First-principles data

CaAg2GeF8 (space group Cmmm), (010)-oriented surface, film thickness 11.4 Å by HISS => calculated minimum direct energy gap 4.917 eV
Pb2SeTe (space group I41/amd), (001)-oriented surface, film thickness 9.4 Å by HISS => calculated minimum direct energy gap 0.859 eV; vs experimental value: bulk PbSe0.5Te0.5 (alloy, Fm-3m): band gap = 0.3 eV (300 K, optical gap)
MgTe (magnesium telluride) (space group Pmmn), (010)-oriented surface, film thickness 7.0 Å by DFT-PBEsol => calculated minimum direct energy gap 2.214 eV; vs experimental value: bulk MgTe (F-43m): band gap = 3.67 eV (2 K)
K2HgSnSe4 (space group I-42m), (001) surface, 10.4 Å film by DFT-HSE06 => calculated minimum direct energy gap 0.632 eV